First-principles data

AsIn2Sb (space group P-4m2), +2% biaxial strain in the (001) plane / PBE / unit-cell parameter a: 4.630 angstrom / lattice parameter c: 6.267 angstrom
As3Ga5P2(010) surface (space group Cm), 7.9-Å-thick slab / PBEsol / E_vac − E_CBM: 4.13 eV
CaPbS2(11-20) surface (space group R-3m), 8.1-Å-thick slab / rSCAN (remark: doubtful: it includes the strain energy of another functional's geometry) / specific surface energy: 0.64 J m⁻²
CGeSi2 (space group P3m1), neutral Vac_Si (site 5 of 6), 36-atom supercell / PBEsol / mean outward relaxation of the nearest neighbours around the defect: 0.412 angstrom / maximum host-atom displacement Δr_max: 0.501 angstrom
BST 50/50 (space group I4mm), vanadium incorporated on the Ti sublattice, sublattice concentration 1/6 / PBEsol / unit-cell parameter a: 5.549 angstrom / average distance from the impurity site to the 6 nearest atoms: 1.927 angstrom / change in average atomic volume: -1.376 %
diamond cubic elemental silicon (space group Fd-3m) / PBE / average volume per atom: 20.5 Å3/atom [experiment: volume = 20.02 Å³/atom (298 K, diffraction)]
P2Sc3 (space group P4/m), As_P (8-fold site), x_As = 12.5% / PBE / average DOS within approximately ±0.4 eV of the Fermi level: 0.845 states/eV per atom
InGaNSb (space group P3m1), (11-20) surface, 3.9 Å film / PBEsol / mean NN distance: 2.084 angstrom / vertical distance between the film's topmost and bottommost nuclei: 3.249 angstrom / minimum atomic pair distance r_min: 1.838 angstrom
ScAl2Ga3As6 (space group P31m) / PBE / formation enthalpy: -0.44 eV atom⁻¹
Al5As6In (space group P-3m1), Si_As (site 2 of 3), sublattice concentration 1/18 / PBEsol / average DOS within approximately ±0.4 eV of the Fermi level: 0.330 states/eV per atom
Ag3Sb (space group Pmmn) / r2SCAN+D4 / computed electronic band gap: 0.00 eV [experiment: Ag3Sb (phase not stated): band gap = 0 eV (metallic, no gap)]
Ga3InP2Sb2 (space group Fmm2) / PBE+D3(BJ) / formation enthalpy: -0.16 eV atom⁻¹
L10 FeNi(110) surface, 10.5-Å-thick slab / PBE (remark: doubtful: it includes the strain energy of another functional's geometry) / specific surface energy: 2.59 J m⁻²
AlIn4P3Sb2 (space group Cm), Te_Sb (next to 3 Al and 1 In), sublattice concentration 1/6 / PBEsol / unit-cell parameter a: 7.477 angstrom / lattice parameter b: 4.297 angstrom / lattice parameter c: 17.70 angstrom / average distance from the impurity site to the 4 nearest atoms: 2.799 angstrom / change in average atomic volume: 1.177 %
face-centered cubic lanthanum metal(111) surface, 11.8-Å-thick slab / PBEsol / work function: 3.32 eV [experiment: La (P63/mmc): work function = 3.5 eV (photoelectric measurement)]
HfSi4Ti (space group P21/m), neutral Vac_Si (site 2 of 4), 24-atom supercell, elemental reference states / WC (remark: doubtful: it includes the strain energy of another functional's geometry) / E_form: 1.67 eV